Simulation summary

crystal  space group  functional  result  expt.
ZrTiN2Cl2  P21/m  HSE06  calculated direct band gap 2.18 eV  -
TlBi₂O₄Br  P4/nbm, #125  HSE06  calculated direct band gap 2.69 eV  -
LaOBr  R3̄m, #166  HSE06  calculated direct band gap 5.34 eV  LaOBr (P4/nmm): band gap = 5.35 eV (powder, diffuse reflectance)
orthorhombic Sr₂ScGaO₅  -  HSE06  calculated direct band gap 4.51 eV  -
Ba₄B₂ON₄  C2/m, #12  HSE06  calculated direct band gap 2.19 eV  -
MnPdF₆  Fm3̄m, #225  GGA-PBE  calculated direct band gap 0.73 eV  -
Sr2InCl3F2  I4/mmm  r²SCAN  calculated direct band gap 1.78 eV  -
TlVCl₃  P6₃/mmc, #194  r²SCAN+rVV10  calculated direct band gap 2.12 eV  -
Ca₃MgSi₂O₈  C2/c, #15  HSE06  calculated direct band gap 6.80 eV; ρ_calc 3.31 g/cm^3; energy relative to the most stable decomposition products 36 meV/atom  Ca3MgSi2O8 (merwinite, P21/c): density = 3.33 g/cm³
AsBr3Cl2  P63/mmc  HSE06  calculated direct band gap 1.45 eV  -
Cu2SnBr6  C2/m  r²SCAN+rVV10  calculated direct band gap 0.40 eV  -
PdGa2I8  C2/m  HSE06  calculated direct band gap 2.05 eV  -